C10H8BrN3O2 (P21/m): calculated and measured properties

Volume
- calculated, MACE-MPA-0+D3(BJ) (machine-learned potential): 11.59 Å³/atom
- calculated, rVV10: 10.52 Å³/atom
- calculated, PET-OMAD-S+D3(BJ) (machine-learned potential): 10.35 Å³/atom
- calculated, r²SCAN+D3(BJ): 10.6 Å³/atom
- measured: 11.20 Å³/atom (250 K, diffraction)
- measured: 11.25 Å³/atom (295 K, diffraction)